- NiCo3Ge8 (C2), neutral antisite cobalt on the germanium sublattice (Co_{Ge}) (site 1 of 4), 36-atom supercell: DFT (r2SCAN) DOS near EF (about ±0.4 eV) 0.383 states/eV per atom, spin polarization near the Fermi level -5.75 %, net magnetic moment of the simulation cell (spin only) 2.84 μB, maximum site-projected spin moment 1.933 μB
- CuAg4S2 (R-3m): PET-MAD-S 1.6 (machine-learned potential) volume 18 A^3/atom
- AuPd2Ca3, (110)-oriented film, ca. 7 Å thick, outermost gold exchanged for mercury: DFT (PBEsol) average nearest-neighbor distance ⟨dNN⟩ 2.949 Å, geometric thickness (center to center of the outermost atoms) 5.081 Å, nearest-neighbor distance between a substituted site and the rest of the film 3.062 Å
- Pt2Al (Pnma): DFT (PBEsol) DOS near EF (about ±0.4 eV) 0.364 states/eV per atom
- Ta3B2 (P4/mbm), fluorine incorporated on the boron sublattice (F_{B}), 1 in every 12 substituted: DFT (r2SCAN) DOS near EF (about ±0.4 eV) 0.272 states/eV per atom
- SnPb7S6Se2 (P-1), germanium incorporated on the lead sublattice (Ge_{Pb}) (next to 5 S and 1 Se), 1 in every 14 substituted: DFT (r2SCAN) (remark: doubtful: the cells may differ in a second way, such as a distortion that only some of them made, so their differences needn't come from the stated change) calculated largest spacing between adjacent energy levels near the Fermi level 0.821 eV, calculated energy gap between occupied and unoccupied states 0.821 eV
- trigonal Te: DFT (PBEsol) volume 32 A^3/atom [experiment: volume = 33.77 Å³/atom (diffraction)]
- In3Ga4P7 (R3m), neutral Ga-on-P antisite (site 7 of 7), 42-atom cell, from the pure elements: MACE-MPA-0 (machine-learned potential) formation energy 1.0 eV